Within DFT (PBEsol), Cu2 Mg1 S4 Sn1 [No. 82] is found to have a hole effective mass m$_h$* harmonically averaged over directions of 0.266 m_e.
C4 Hf1 Mo1 Ti2 [No. 12] (+1.2% uniaxial strain along [010]) was studied in r2SCAN meta-GGA, where its maximum distance from Hf to its first-shell neighbors equals 2.254 Å and its average Poisson strain equals -0.253 %.
Cd2 Se1 Te1 [No. 166] (on the lattice of Sn2SeTe) was studied in r2SCAN meta-GGA, where its electronic DOS in a window of about ±0.2 eV centered on the Fermi energy equals 0.246 states/eV per atom and its average v$_F$ equals 3.682 10⁵ m/s.
Within MACE-MPA-0 (machine-learned potential), Al3 As1 Ga2 P4 [No. 160] is found to have an incompressibility of 88 GPa.
Within PET-OMAD-S (machine-learned potential), In1 N5 Sc4 [No. 166] (-1.5% biaxial strain in the (0001) plane) is found to have a volume of 11 Å³ per atom.
Within rev-vdW-DF2, As2 Cl2 Sb1 Ta1 [No. 187] is found to have an electronic DOS in a window of about ±0.2 eV centered on the Fermi energy of 0.518 states/eV per atom.
Sc1 Ta1 Ti6 [No. 187] was studied in r²SCAN+rVV10, where its electronic DOS in a window of about ±0.2 eV centered on the Fermi energy equals 0.921 states/eV per atom.
RuAl2 [I4/mmm] was studied in mBJ, where its calculated band-gap energy equals 0.0 eV. Measurements on RuAl2 (Fddd) find a band gap of 0.3 eV (polycrystal, 95% dense, Arrhenius fit of resistivity above 500 K).
TiCuAl4 [Amm2] (+0.5% biaxial strain in the (001) plane) was studied in EAM (force field), where its strain-induced change in total energy equals 0.241 meV atom⁻¹ and its mean in-plane normal stress in the tension-positive convention equals 0.465 GPa.
Within DFT (PBEsol), Fe3Co2Pt [P4/mmm] is found to have a cell length a of 3.768 Å, a c lattice constant of 9.967 Å, a mass per unit volume of 11.28 g/cm3, a ⟨d$_{NN}$⟩ of 2.482 Å, a smallest first-neighbour distance of cobalt of 2.414 Å and a maximum distance from Co to its first-shell neighbors of 2.665 Å.
TiTaNbC3 [I4mm] (-0.5% uniaxial strain along [110]) was studied in r2SCAN meta-GGA, where its electronic DOS in a window of about ±0.2 eV centered on the Fermi energy equals 0.315 states/eV per atom, its strain-induced change in total energy equals 0.572 meV atom⁻¹ and its σ$_{uniaxial}$ (tensile > 0) equals -3.169 GPa.
Within r2SCAN meta-GGA, Al1 Ge1 H1 Sr1 [No. 156] is found to have an elastic modulus C$_{33}$ of 71.55 GPa, an elastic modulus C$_{44}$ of 41.69 GPa, a Poisson's ratio ν$_H$ in the Hill approximation of 0.184, a polycrystalline P-wave velocity of 5.280 km/s, a polycrystalline shear wave velocity of 3.286 km/s and a Debye temperature from elastic constants of 400.6 K.
Within DFT (PBE), Cu2 Ni1 [No. 225] (remark: without LO-TO splitting) is found to have an ω$_{max}$(Γ) of 253 1/cm.
Within DFT (PBE), sodium nickelate [No. 194] is found to have a volume of 12 Å³ per atom. Experiment gives NaNiO2 (C2/m) a volume of 9.98 Å³/atom (diffraction).
Li2 Ni1 O4 Zr1 [No. 12] (-2.4% uniaxial strain along [010], other dimensions held) was studied in PW91, where its average electron effective mass equals 2.24 m_e.
Ag4 Au1 [No. 166] was studied in SCAN, where its electronic DOS in a window of about ±0.2 eV centered on the Fermi energy equals 0.246 states/eV per atom.